1. Si1 Ti1, film, in (100) orientation,, ca. 11 Å thick: LDA+SOC computed band gap 0.00 eV
2. MoSTe [Cm], sheet, 2 layers: HSE06@PBE computed band gap 1.35 eV
3. ReRuB4 [P-6m2]: WC density of states within about 0.4 eV of the Fermi level 0.204 states/eV per atom
4. Al1 N3 Sc2(001) [C2/m], slab thickness = 17.7 Å: LAK ionization energy 3.81 eV
5. ordered In0.5Al0.5P [P3m1]: DFT-PBEsol volume 22.8 Å³/atom
6. wurtzite-derived ZnSiN2: DFT-PBE computed smallest direct gap 3.675 eV
7. ordered MgSn0.5Si0.5N2 [Pc]: MACE-MPA-0 (machine-learned potential) shear modulus (Hill average) 72.85 GPa, Young's modulus (Hill average) 185.2 GPa, highest zone-centre vibration of the computed cell 719.2 cm⁻¹
8. 4Ha-NbSe2, free-standing 2D crystal, 2L: r2SCAN+D3(BJ) work function 5.75 eV; vs experimental value: NbSe2 (P63/mmc): work function = 5.9 eV
9. Ga1 In1 Te4 Zn1 [I-4]: SevenNet-l3i5 (machine-learned potential) shear modulus (Hill average) 15.18 GPa, Young's modulus (Hill average) 38.53 GPa, elastic constant C11 42.14 GPa, elastic constant C12 23.66 GPa, elastic constant C13 20.34 GPa, elastic constant C33 38.04 GPa
10. NaGdO2 [I41/amd], neutral O vacancy, 32-atom cell: DFT-PBE mean outward shift of the defect site's first shell of neighbours 0.035 Å, largest shift of a host atom 0.135 Å
11. Al1 C1 Ta1 Ti1 [P-3m1]: DFT-PBEsol lattice constant a 3.054 Å, lattice constant c 13.76 Å
12. Hf1 S3 Se3 Sn2, free-standing 2D crystal: WC (remark: doubtful) electron affinity 5.53 eV